Calculated properties

When a 2D sheet of Sb2SeTe2 (two layers, turned 180°, Te over Se) is calculated with PBE+D3(BJ) (remark: doubtful), the electron affinity is 4.98 eV.

When HgHfO3 (R-3c, no. 167) is calculated with PBE0@PBE, the computed energy band gap is 3.61 eV.

We ran DFT-LDA on MoWRe6 (P-6m2) (1 + 1 superlattice) and found that its computed energy band gap is 0.00 eV.

We ran MACE-MPA-0 (machine-learned potential) on Hf3Ta3Ti2 (Pmmm, no. 47) (1 + 1 superlattice) (remark: doubtful: it relaxed to a cell whose proportions differ from the given one's by over 8%) and found that its G_Hill is 24.77 GPa, its E_VRH is 70.02 GPa, its Poisson's ratio (Voigt–Reuss–Hill average) is 0.413, its vL (polycrystal) is 3.644 km/s, its transverse acoustic velocity vT in polycrystalline form is 1.400 km/s and its Debye temperature ΘD from the average sound velocity is 176.3 K.

We ran GGA-PBEsol on ordered NaTa0.5Nb0.5O3 (Pmm2, no. 25) (2 + 2 superlattice) and found that its computed energy band gap is 2.13 eV.

When RbO (Immm, no. 71) is calculated with GGA-PBEsol, the mh* (harmonic average over directions) is 2.470 m₀.

When a sheet of InSe (two layers, parallel, Se over a hollow) is calculated with r²SCAN+rVV10, the computed smallest direct gap is 1.519 eV.

When Mg4SiGe (P4/mmm) (1 + 1 superlattice) is calculated with r²SCAN, the D_calc is 2.579 g/cm^3, the mean nearest-neighbour distance is 2.744 Å, the lattice parameter a is 4.485 Å, the unit-cell parameter c is 6.337 Å, the mean interatomic distance between germanium and its 8 nearest neighbouring atoms is 2.748 Å and the mean interatomic distance between silicon and its 8 nearest neighbouring atoms is 2.743 Å.

When Ga2Al2Se3S3 (P1) (2 + 2 superlattice) is calculated with WC, the mh* (harmonic average over directions) is 1.377 m₀.

When NbMoSSeTe2 (P3m1, no. 156) (1 + 1 superlattice) is calculated with GGA-PBE (remark: doubtful: it includes the strain energy of another functional's geometry), the enthalpy of formation is -0.57 eV/atom.

We ran SevenNet-l3i5 (machine-learned potential) on Pb4TeSSe2 (P21/m) (2 + 2 superlattice) and found that its enthalpy of formation is -0.52 eV/atom.

We ran PBE+D3(BJ) on a 2D sheet of ScBiSe2Te (remark: doubtful) and found that its IP is 4.76 eV.

We ran GGA-PBEsol on CoPdPtNi2 (Pc, no. 7) (2 + 2 superlattice) and found that its magnetization M is 0.73 μ_B/atom.

When ordered NaBiS1.5Se0.5 (Imm2, no. 44) is calculated with GGA-PBE, the average volume per atom is 24.8 Å³/atom.

When CdSnNP (P3m1, no. 156) is calculated with GGA-PBEsol, the enthalpy of formation is 0.32 eV/atom.

When ordered HfGe0.5Si0.5O4 (Cmmm, no. 65) is calculated with r²SCAN, the mh* (harmonic average over directions) is 1.688 m₀.

When SnGeS2Se2 (P3m1) (1 + 1 superlattice) is calculated with DFT-LDA, the bulk modulus B0 is 50 GPa.

When ordered W0.5Mo0.5SeS (P-6m2, no. 187) (2 + 2 superlattice) is calculated with r²SCAN+rVV10, the mh* (harmonic average over directions) is 0.771 m₀, the G_Hill is 38.86 GPa, the E_VRH is 94.31 GPa, the C11 is 219.4 GPa, the C12 is 52.00 GPa and the C13 is 10.54 GPa.

We ran r²SCAN on Sn2Pb2Se2TeS (P4/mmm) (1 + 1 superlattice) and found that its computed energy band gap is 0.00 eV.

We ran GGA-PBEsol on Fe2Pt4CuNi (P4/mmm, no. 123) (1 + 1 superlattice) (remark: not the ground state) and found that its electronic DOS in a window of about ±0.4 eV centered on the Fermi energy is 0.887 states/eV per atom, its spin polarisation in the vicinity of the Fermi level is -50.89 % and its maximum site-projected spin moment is 3.242 μ_B.

We ran SevenNet-0 (machine-learned potential) on Ta4NbVN6 (P-6, no. 174) (1 + 1 superlattice) and found that its C44 is 86.13 GPa.

When fcc Ir is calculated with vdW-DF, the electronic DOS in a window of about ±0.4 eV centered on the Fermi energy is 1.073 states/eV per atom, the intraband plasma frequency ωp (isotropic average) is 10.16 eV and the orientationally averaged ρλ figure of merit is 3.771 10⁻¹⁶ Ω m². Experimentally, Ir (Fm-3m) has a product of resistivity and mean free path of 3.8 10⁻¹⁶ Ω m² (film, 295 K, by Fuchs' model, Fuchs-Sondheimer fit of resistivity against thickness).

We ran GGA-PBE on ZrSnSe2S2 (Cmm2, no. 35) (4 + 4 superlattice) (remark: doubtful: it includes the strain energy of another functional's geometry) and found that its enthalpy of formation is -0.73 eV/atom.

We ran PET-OMAD-S+D3(BJ) (machine-learned potential) on a 2D sheet of MoSe2 (two layers, turned 180°, Se over a hollow) and found that its interlayer binding energy of the bilayer is 0.825 J/m².

When InGaS2 (Pmn21) is calculated with GGA-PBEsol, the enthalpy of formation is -0.57 eV/atom.

We ran rSCAN on ordered In0.5Al0.5As0.5Sb0.5 (Pmm2, no. 25) (remark: doubtful: it includes the strain energy of another functional's geometry) and found that its enthalpy of formation is -0.34 eV/atom.

We ran GGA-PBE on ordered PtSe0.5S0.5Te (P3m1, no. 156) (2 + 2 superlattice) and found that its electronic DOS in a window of about ±0.4 eV centered on the Fermi energy is 0.287 states/eV per atom.

We ran GGA-PBE on BiSbSe3 (Cc, no. 9) and found that its average volume per atom is 30.5 Å³/atom.

We ran PBE+D3(BJ) on a 2D sheet of InBiPBr (two layers, turned 180°, Bi over P) and found that its interlayer binding energy of the bilayer is 0.455 J/m².

We ran PBE+D3 on a sheet of BiSbTe3 (two layers, parallel, Te over Sb) and found that its computed energy band gap is 0.55 eV.

When a 2D sheet of GeC (two layers, turned 180°, C over Ge) is calculated with LDA (VWN), the computed energy band gap is 1.79 eV.

We ran rSCAN on YAlGe (Cmcm) and found that its electronic DOS in a window of about ±0.4 eV centered on the Fermi energy is 0.271 states/eV per atom.